DFT results

crystal, symmetry, case, functional, result, experimental value
C22H32O4, P-1, -, SCC-DFTB+LJ (tight binding), computed band gap 3.57 eV, -
β-lead(II) oxide, -, "ε_biax = +3.6% in the (100) plane, all other strains zero", HSE06 hybrid DFT, computed Eg (direct) 3.351 eV, "unstrained PbO (P4/nmm): smallest direct gap = 2.84 eV (300 K, optical absorption)"